Computed values

Formula	Symmetry	Case	measured	Functional	Remark	Result
BaSr3Sb2O	I4mm	(100) facet, slab thickness = 7.4 Å	-	r²SCAN	-	work function Φ 3.02 eV
braggite (PdPt3S4)	-	neutral Pd on the S site, 32-atom supercell, referenced to the pure elements	-	N12	-	defect formation enthalpy ΔH_f 2.72 eV
TaNi2Al3	P4/mmm	(110) facet, slab thickness = 6.1 Å	-	WC	-	work function Φ 4.39 eV
Bi2Si3O9	P63/m	Ru substituting for Bi, 1 in 4	-	optPBE-vdW	-	substitution energy E_sub 3.85 eV
ilmenite-type ZnTiO3	R-3	Sb dopant on a Zn site, on 1 of 8 sublattice sites	undoped ZnTiO3 (R-3): band gap 3.1 eV	GGA-PBEsol	-	calculated largest energy gap near the Fermi level 1.687 eV; calculated highest occupied to lowest unoccupied eigenvalue gap 0.000 eV
SrY2O4	Fd-3m	-	SrY2O4 (Pnma): longitudinal speed of sound 6.175 km/s (polycrystal, 99% dense, ultrasonic pulse-echo), transverse speed of sound 3.479 km/s (polycrystal, 99% dense, ultrasonic pulse-echo), Debye temperature 471 K (ceramic, from elastic constants, ultrasonic pulse-echo)	GGA-PBEsol	-	Poisson's ratio (Hill) 0.344; isotropic aggregate V_P 5.997 km/s; shear sound speed (polycrystalline) 2.928 km/s; Debye temperature derived from elastic moduli 385.9 K
ordered Ge0.4375Si0.5625	Cm	neutral vacant Si site (site 7 of 9), periodic cell with 48 atoms	-	HSE06	-	calculated highest occupied to lowest unoccupied eigenvalue gap 0.000 eV
Ta4NbV3C8	Pmm2	B dopant on a C site (site 4 of 6), on 1 of 16 sublattice sites	-	HISS	doubtful: the cell isn't fully relaxed	electronic DOS in a window of about ±0.4 eV centered on the Fermi energy 0.248 states/eV per atom